Benchmark for C5H4O2N2 (P21/m)

Volume: calculated: HSE06+D3 9.842 Å³/atom; vdW-DF3-opt1 9.225 Å³/atom; PET-OMAD-S+D3(BJ) (machine-learned potential) 9.385 Å³/atom; rVV10 9.615 Å³/atom; MACE-MPA-0+D3(BJ) (machine-learned potential) 10.26 Å³/atom; r2SCAN+rVV10 9.37 Å³/atom; PET-OMat-S+D3(BJ) (machine-learned potential) 9.758 Å³/atom; LDA 8.407 Å³/atom; HSE06+D3(BJ) 9.928 Å³/atom; r2SCAN+D3(BJ) 9.51 Å³/atom; r2SCAN+D3(BJ)-ATM 9.617 Å³/atom; optB88-vdW 9.62 Å³/atom | experiment: 10.17 Å³/atom (293 K, diffraction)